First-principles data

Task: estimate the DFT-LDA result for the (010) surface of SrTa2O6 (C2/m) (7.7 Å film).
Answer: ionization energy 6.66 eV

Task: estimate the DFT-LDA result for a neutral O interstitial in YAl6 (P4/nbm) (28-atom cell, Al-rich) (remark: doubtful: it includes the strain energy of another functional's geometry).
Answer: formation energy -4.19 eV

Q: What does DFT (PBEsol) give for CaMg2CdSe4 (I4/mmm, #139)?
A: The elastic constant C44 is 32.33 GPa, the Poisson's ratio (Hill average) is 0.260, the longitudinal speed of sound in a polycrystal is 4.781 km/s, the transverse speed of sound in a polycrystal is 2.722 km/s and the elastic Debye temperature is 320.1 K.

Q: What does r2SCAN-L give for a neutral Sb-site vacancy (site 2 of 2) in Bi2Sb2STe5 (Cm, #8) (pure-element reservoirs, 30-atom supercell) (remark: doubtful: it includes the strain energy of another functional's geometry)?
A: The formation energy is 1.74 eV.

Q: What does v2-sregTM give for a neutral Sb interstitial in Au3Sb2 (P2_1/c, #14) (supercell size: 30 atoms) (remark: doubtful: the cell, or its vacuum, may be too small for this result)?
A: The density of states within about 0.4 eV of the Fermi level is 0.408 states/eV per atom.

Task: estimate the HSE06 hybrid DFT result for the (11-20) surface of PtAgCu5Al (R3m) (8.3 Å film) (remark: doubtful: it includes the strain energy of another functional's geometry).
Answer: surface energy 1.29 J/m2

Task: estimate the rev-vdW-DF2 result for the (100) surface of Ba2TaS2Se2 (I4/mmm) (4.8 Å film).
Answer: work function 3.04 eV

Task: estimate the BEEF-vdW result for the (11-20) surface of Al2PSb (R3m) (10.3 Å film).
Answer: calculated smallest direct gap 1.039 eV

Q: What does vdW-DF3-opt2 give for the (101) surface of MgZr2Au3 (P4/mmm) (11.9 Å film)?
A: The work function is 4.23 eV.

In the lab, AgGa0.5In0.5Te2 (alloy, I-42d) shows a band gap of 1.16 eV (film, 295 K, optical absorption edge).
Q: What does DFT (PBEsol) give for Ag2InGaTe4(100) (I-42m, #121) (slab thickness = 12.5 Å)?
A: The calculated band gap is 0.56 eV.

Task: estimate the MS-PBEl result for Zr2NbCN2 (P-3m1, #164).
Answer: density of states within about 0.4 eV of the Fermi level 0.315 states/eV per atom

Q: What does vdW-DF3-opt1 give for Sc2W2C3(001) (C2/m, #12) (slab thickness = 10.3 Å)?
A: The work function is 4.52 eV.

Q: What does PET-OMat-S (machine-learned potential) give for Hf substituting for Ti in Ti3Ni4 (R-3, #148) (1-in-12 replacement)?
A: The substitution energy is -0.15 eV.

Q: What does DFT (PBEsol) give for alpha-copper(II) orthovanadate(001) (slab thickness = 12.1 Å) (remark: doubtful)?
A: The work function is 6.52 eV.

Task: estimate the r2SCAN meta-GGA result for a neutral Ra-site vacancy in RaSr2F6 (I4/mmm, #139) (supercell size: 36 atoms).
Answer: net spin moment of the cell 2 μB and largest spin moment on one atom 0.186 μB

Q: What does r2SCAN meta-GGA give for Au2Ag3In2(100) (C2/m, #12) (slab thickness = 9.6 Å)?
A: The calculated band gap is 0.00 eV.

Q: What does DFT (PBEsol) give for CsAgTeCl6(11-20) (P312, #149) (slab thickness = 6.9 Å)?
A: The mean distance to the nearest neighbour is 2.489 Å, the distance between the film's outermost nuclei is 6.125 Å and the shortest distance between two atoms is 2.298 Å.

In the lab, bulk InSbSe3 (Pnma) shows a band gap of 0.92 eV (optical measurement).
Q: What does DFT-LDA give for a sheet of InSbSe3 (P3m1) (3 layers)?
A: The calculated band gap is 0.22 eV.

Task: estimate the PBEsol+DMFT result for a sheet of Ti2MnTe6 (C2/m, #12) (1L nanosheet).
Answer: calculated band gap 0.00 eV

Task: estimate the HSE06 hybrid DFT result for the (110) surface of AgCu6 (Immm) (10.5 Å film).
Answer: work function 4.52 eV

Task: estimate the MACE-MPA-0 (machine-learned potential) result for Y4Ga2O (I4/mmm, #139).
Answer: formation energy -1.23 eV/atom

Task: estimate the r2SCAN meta-GGA result for B substituting for P (3-fold site) in Ba3Cu4P4 (P-3m1, #164) (1-in-12 replacement).
Answer: density of states within about 0.4 eV of the Fermi level 0.493 states/eV per atom

Task: estimate the HSE06 hybrid DFT result for Cd substituting for Ag in Ca4MgAg (P4/mmm, #123) (1-in-4 replacement).
Answer: substitution energy -0.09 eV

Task: estimate the vdW-DF3-opt2 result for a neutral Ti-on-Sc antisite in ScTiPd2 (P4/mmm) (32-atom cell, from the pure elements) (remark: doubtful: it includes the strain energy of another functional's geometry).
Answer: formation energy 0.96 eV

Task: estimate the HSE06 hybrid DFT result for Ir3InAl2 (P4/mmm).
Answer: calculated band gap 0.00 eV

Q: What does r2SCAN+SOC give for Pt2Pd3 (I4/mmm, #139)?
A: The density of states within about 0.4 eV of the Fermi level is 1.499 states/eV per atom.

Task: estimate the r2SCAN+rVV10+SOC result for a sheet of WSnS4 (Pmmn, #59) (2 ML).
Answer: work function 6.06 eV

Task: estimate the DFT (PBEsol) result for Ti3AuAl2 (Cmmm, #65).
Answer: volume 15.8 Å³/atom

Task: estimate the vdW-DF2 result for Mg2PtSn(110) (P4/mmm, #123) (slab thickness = 8.9 Å).
Answer: surface energy 0.59 J/m2

Task: estimate the r2SCAN meta-GGA result for a neutral K interstitial in K2SrSnBr6 (R3, #146) (supercell size: 30 atoms).
Answer: net spin moment of the cell 1 μB and largest spin moment on one atom 0.398 μB

Task: estimate the DFT (PBEsol) result for Li4YLu3Pt4Ge4 (P-43m) (remark: doubtful: two programs disagree under PBEsol).
Answer: mean electron effective mass 0.29 m_e

Q: What does r2SCAN meta-GGA give for Y5Ru4Ni(101) (P4/mmm, #123) (slab thickness = 13.2 Å)?
A: The mean distance to the nearest neighbour is 2.750 Å, the distance between the film's outermost nuclei is 12.30 Å and the shortest distance between two atoms is 2.346 Å.